Calculated properties

r2SCAN predicts that Ga2AlNAs2 [P3m1] (remark: without LO-TO splitting) has a highest zone-center phonon of 589 cm-1. PBEsol gives LiRb2TeF [P4/mmm] (remark: without LO-TO splitting) a highest zone-center phonon of 225 cm-1. r2SCAN predicts that RbLiMoO4 [I-4] (remark: without LO-TO splitting) has a highest zone-center phonon of 931 cm-1. PBEsol gives β-PbO2 [P42/mnm] (remark: without LO-TO splitting) a highest zone-center phonon of 624 cm-1. Experimentally, it has a highest zone-centre phonon of 653 cm⁻¹ (Raman). r2SCAN predicts that B19 MoPt (remark: without LO-TO splitting) has a highest zone-center phonon of 222 cm-1. PBEsol gives CaYPt2 [Amm2] (remark: without LO-TO splitting) a highest zone-center phonon of 213 cm-1. r2SCAN predicts that Cs2RbTlCl4 [I4/mmm] (+2% uniaxial strain along [001]) (remark: without LO-TO splitting) has a highest zone-center phonon of 137 cm-1. PBEsol predicts that Cd5HgZn2S8 [P3m1] (remark: without LO-TO splitting) has a highest zone-center phonon of 326 cm-1. PET-OMat-S (machine-learned potential) predicts that Pb2Hg2Zn3Te7 [R3m] (on the lattice of Cd2Hg2Zn3Te7) (remark: without LO-TO splitting) has a highest zone-center phonon of 187 cm-1. optPBE-vdW predicts that ordered GaP0.75Sb0.25 [Amm2] (on the lattice of In4P3Sb) (remark: without LO-TO splitting) has a highest zone-center phonon of 253 cm-1. LDA gives ZnC2N2S2 [C2/m] (remark: without LO-TO splitting) a highest zone-center phonon of 2164 cm-1. r2SCAN predicts that In6P4SbAs [Cm] (-1.5% biaxial strain in the (010) plane) (remark: without LO-TO splitting) has a highest zone-center phonon of 331 cm-1. PET-MAD-S 1.6+D3(BJ) (machine-learned potential) gives Ba2ZnSeO6 [Fm-3m] (+1.2% biaxial strain in the (001) plane) (remark: without LO-TO splitting) a highest zone-center phonon of 622 cm-1. HSE06 gives TiMnRhGe [F-43m] (+0.8% biaxial strain in the (001) plane) (remark: without LO-TO splitting) a highest zone-center phonon of 286 cm-1. PBEsol predicts that LaYCu2 [P4/mmm] (remark: without LO-TO splitting) has a highest zone-center phonon of 153 cm-1. r2SCAN predicts that AlBN2 [P-4m2] (at 5 GPa) (remark: without LO-TO splitting) has a highest zone-center phonon of 968 cm-1. r2SCAN gives MgIn2Se4 [Fd-3m] (remark: without LO-TO splitting) a highest zone-center phonon of 259 cm-1. r2SCAN gives Mg5Y [Cmmm] (+1.2% shear strain between [001] and [100]) (remark: without LO-TO splitting) a highest zone-center phonon of 244 cm-1. PBEsol predicts that RuRh2Al3 [P4/mmm] (remark: without LO-TO splitting) has a highest zone-center phonon of 397 cm-1. PBEsol predicts that ordered BaCaSi0.5Ge0.5Se4 [Pm] (on the lattice of Ba2Ca2SiGeS8) (remark: without LO-TO splitting) has a highest zone-center phonon of 457 cm-1. PET-MAD-S 1.6 (machine-learned potential) predicts that GaSbAs2 [R-3m] (on the lattice of GaAlAs2) (remark: without LO-TO splitting) has a highest zone-center phonon of 213 cm-1. PBEsol gives B1 GaN (+2% uniaxial strain along [001]) (remark: without LO-TO splitting) a highest zone-center phonon of 275 cm-1. Experiment gives unstrained GaN (F-43m) a highest zone-centre phonon of 552 cm⁻¹. r2SCAN predicts that Ba2As [I4/mmm] (+3% biaxial strain in the (100) plane, other dimensions held) (remark: without LO-TO splitting) has a highest zone-center phonon of 123 cm-1. HSE06 predicts that Ag4SnBi [F-43m] (remark: without LO-TO splitting) has a highest zone-center phonon of 204 cm-1. HSE12s predicts that 2H-Ag (remark: without LO-TO splitting) has a highest zone-center phonon of 157 cm-1. HISS predicts that YZr2N3 [P-3m1] (remark: without LO-TO splitting) has a highest zone-center phonon of 515 cm-1. LDA predicts that ordered PbCdS1.5Se0.5 [R-3m] (remark: without LO-TO splitting) has a highest zone-center phonon of 245 cm-1. r2SCAN gives ordered BeMgSe0.5Te1.5 [P-4m2] (remark: without LO-TO splitting) a highest zone-center phonon of 482 cm-1. PBEsol gives CaLaZn4 [Imm2] (remark: without LO-TO splitting) a highest zone-center phonon of 185 cm-1. PBEsol predicts that ordered PbS0.8Se0.2 [R3m] (remark: without LO-TO splitting) has a highest zone-center phonon of 244 cm-1. PBEsol gives BaAg2GeSSe3 [P1] (+1% uniaxial strain along [100]) (remark: without LO-TO splitting) a highest zone-center phonon of 358 cm-1. PBEsol predicts that CsCuCdS2 [Cmme] (on the lattice of CsCuCdSe2) (remark: without LO-TO splitting) has a highest zone-center phonon of 380 cm-1.